According to r2SCAN+rVV10, zircon-type O₄ScV (I4₁/amd) has a volume per atom of 11.6 Å³ per atom. Experiment gives it a volume of 11.79 Å³/atom (296 K, diffraction).
At the r²SCAN level, NbNi5Ga4 (P4/nmm) shows a volume per atom of 12.4 Å³ per atom.
At the r2SCAN+rVV10, averaged at 300 K level, CrLiSe₆Sn₂ (P-31m) shows a direction-averaged hole mass of 0.98 m₀.
According to PBEsol, harmonic, AlGeRe (I4mm) (element: Ge) has a lowest Γ-point optical phonon frequency (PBEsol, negative if imaginary) of 187 1/cm, a highest Γ-point phonon frequency without LO-TO splitting (PBEsol) of 392 1/cm, a PBEsol frequency of the softest cell-doubling mode (negative values denote imaginary modes) of 126 1/cm, a largest imaginary phonon frequency from PBEsol (shown as negative, 0 if none) of 0 1/cm, a maximum lattice vibrational frequency at the PBEsol level of 404 1/cm and a PBEsol mean phonon frequency ⟨ω⟩ of 225 1/cm.
According to r²SCAN, BaTl7Pb (I4mm) has a computed electronic band gap of 0.00 eV.
According to r2SCAN+rVV10, Au3Zn (Cmce) has a ΔHf of -0.15 eV atom⁻¹.
At the PBEsol, at 300 K with vibrations level, BaO₄Se (I4₁/a) shows a V(300 K) from PBEsol including phonons of 15.85 Å³ per atom. Experimentally, BaO4Se (Pnma) has a volume of 15.65 Å³/atom (diffraction).
According to r²SCAN, C₂N₂S₂Sr (C2/m) has an ε_inf of 3.19, a lowest optical phonon frequency at Γ of 76 1/cm and a highest Γ-point phonon frequency including LO–TO splitting of 2151 1/cm.
According to LDA, LaNiSr₂ (Cmcm) has a TD-DFT reflectivity R at λ = 58.4 nm of 1.9 %, a TD-DFT reflectivity R at λ = 30.4 nm of 0.64 %, a TDDFT absorption depth at 58.4 nm of 17.2 nm and a TDDFT absorption depth at 30.4 nm of 35.3 nm.
At the r²SCAN level, As₂BaCuY (R3m) shows a computed electronic band gap of 0.00 eV.
At the r²SCAN level, SSeZr (P3m1) shows a D_calc of 4.40 g/cm³, an energy above the convex hull of competing phases of 0 meV atom⁻¹ and a crystal binding energy relative to isolated atoms of 5.41 eV atom⁻¹.
According to r²SCAN, Li7Ba2Au (R3m) has a largest atom-resolved magnetic moment of 0.09 μ_B, a magnetisation μ0M of 0.00 T and an unsigned degree of spin polarisation at EF of 0.0 %.